| Formula | Space group | Case | Theory | Remark | Result | observed |
|---|---|---|---|---|---|---|
| hexagonal HfPtSi | No. 186 | - | r2SCAN+rVV10 | - | V/N 17 Å³/atom | HfPtSi (Pnma): volume = 15.91 Å³/atom (diffraction) |
| ruthenium metal | - | +3% [0001] uniaxial strain | N12 | doubtful | ΔE vs. the undeformed cell 19.81 meV/atom | - |
| monoclinic RbAgZnS2 | No. 15 | - | BEEF-vdW | - | V/N 25 Å³/atom | - |
| trigonal Ba3HfZr2O9 | No. 164 | - | HSE06 | without LO-TO splitting | highest phonon wavenumber at q = 0 (without LO–TO splitting) 795 cm-1 | - |